First-principles data

EAM (force field) run on hcp Ag (No. 194), +0.5% (0001) biaxial strain finished: cell volume per atom = 17.2 Å^3/atom; vs expt.: unstrained Ag (P63/mmc): volume = 17.81 Å³/atom (diffraction)
Stillinger-Weber (force field) run on zinc-blende CdS (No. 216), pressure: 2 GPa finished: cell volume per atom = 24.1 Å^3/atom; vs expt.: CdS (F-43m) at ambient pressure: volume = 24.81 Å³/atom (diffraction)
PBE run on fcc Cu, -1.5% (001) biaxial strain finished: cell volume per atom = 11.9 Å^3/atom; vs expt.: unstrained Cu (Fm-3m): volume = 11.81 Å³/atom (diffraction)
LDA run on MgSiO3 ilmenite finished: cell volume per atom = 8.5 Å^3/atom; vs expt.: volume = 8.75 Å³/atom (diffraction)
EAM (force field) run on tetragonal Ni2Ta (No. 139) (remark: doubtful: it relaxed to a cell whose proportions differ from the given one's by over 8%) finished: cell volume per atom = 12.7 Å^3/atom; vs expt.: volume = 13.11 Å³/atom (diffraction)
PBEsol run on tetragonal Al3N2As (No. 119) finished: cell volume per atom = 13.7 Å^3/atom
PBE run on rock-salt CsCl (Fm-3m) finished: cell volume per atom = 44.0 Å^3/atom; vs expt.: volume = 43.24 Å³/atom (diffraction)
PBEsol run on cubic W7Ta (No. 229) finished: cell volume per atom = 15.9 Å^3/atom
PBEsol run on tetragonal TaTiCN (No. 123) finished: cell volume per atom = 10.2 Å^3/atom
PBEsol run on rhombohedral AlBP2 (No. 160), +2% uniaxial deformation along [11-20] finished: cell volume per atom = 16.1 Å^3/atom
optB88-vdW run on otavite (CdCO3) (No. 167), +1.5% uniaxial deformation along [0001] finished: cell volume per atom = 11.9 Å^3/atom; vs expt.: unstrained CdCO3 (R-3c): volume = 11.39 Å³/atom (diffraction)
PBEsol run on WMoC (P3m1) finished: cell volume per atom = 12.3 Å^3/atom
PET-OMAD-S (machine-learned potential) run on half-Heusler CoNbSb finished: cell volume per atom = 17.1 Å^3/atom
PBEsol run on half-Heusler CdLiN (No. 216) finished: cell volume per atom = 12.5 Å^3/atom
optB88-vdW run on B1 NaCl, -1.5% (001) biaxial strain finished: cell volume per atom = 21.3 Å^3/atom; vs expt.: unstrained NaCl (Fm-3m): volume = 22.42 Å³/atom (295 K, diffraction)
PBEsol run on cubic Pb4TeS3 (No. 221) finished: cell volume per atom = 27.7 Å^3/atom
PBEsol run on ferroelectric NaNO2, -0.5% (010) biaxial strain finished: cell volume per atom = 13.2 Å^3/atom; vs expt.: unstrained NaNO2 (Imm2): volume = 13.92 Å³/atom (diffraction)
PBEsol run on half-Heusler SnNiHf finished: cell volume per atom = 18.3 Å^3/atom; vs expt.: volume = 18.76 Å³/atom (diffraction)
PBEsol run on In2GaAs3 (P-3m1) finished: cell volume per atom = 21.3 Å^3/atom
SCAN run on trigonal AlInP2 (No. 156) finished: cell volume per atom = 22.8 Å^3/atom
PBEsol run on rhombohedral Ti2CAs (No. 166) finished: cell volume per atom = 13.1 Å^3/atom
AM05 run on cubic AlAs, -1.2% uniaxial deformation along [110] finished: cell volume per atom = 22.9 Å^3/atom; vs expt.: unstrained AlAs (F-43m): volume = 22.67 Å³/atom (diffraction)
PBEsol run on tetragonal Al3GaN4 (No. 115), +1% uniaxial deformation along [001] finished: cell volume per atom = 10.7 Å^3/atom
r2SCAN run on O3-ScNaO2, -1% (0001) biaxial strain finished: cell volume per atom = 11.5 Å^3/atom; vs expt.: unstrained ScNaO2 (R-3m): volume = 11.77 Å³/atom (diffraction)
r2SCAN run on SnGe4Pb (I-4m2) finished: cell volume per atom = 27.7 Å^3/atom
PBE run on zinc-blende CdTe, pressure: 1.5 GPa finished: cell volume per atom = 34.8 Å^3/atom; vs expt.: CdTe (F-43m) at ambient pressure: volume = 34.01 Å³/atom (diffraction)
PET-OMat-S+D3(BJ) (machine-learned potential) run on cubic BaF2 (No. 225), +1.2% uniaxial deformation along [001] finished: cell volume per atom = 20.4 Å^3/atom; vs expt.: unstrained BaF2 (Fm-3m): volume = 19.86 Å³/atom (diffraction)
PBE run on rock-salt MgS, -1.5% uniaxial deformation along [110] finished: cell volume per atom = 17.7 Å^3/atom; vs expt.: unstrained MgS (Fm-3m): volume = 17.61 Å³/atom (diffraction)
MACE-MPA-0+D3(BJ) (machine-learned potential) run on 2H-SnS2, -1.6% (0001) biaxial strain finished: cell volume per atom = 21.7 Å^3/atom
PET-OMAD-S (machine-learned potential) run on diamond cubic Si, pressure: 4 GPa finished: cell volume per atom = 19.2 Å^3/atom; vs expt.: Si (Fd-3m) at ambient pressure: volume = 20.02 Å³/atom (300 K, diffraction)
WC run on orthorhombic AgMo3 (No. 65) finished: cell volume per atom = 15.8 Å^3/atom
PBE run on β-brass (ZnCu) (No. 221), +1% (111) biaxial strain finished: cell volume per atom = 13.3 Å^3/atom; vs expt.: unstrained ZnCu (Pm-3m): volume = 12.77 Å³/atom (diffraction)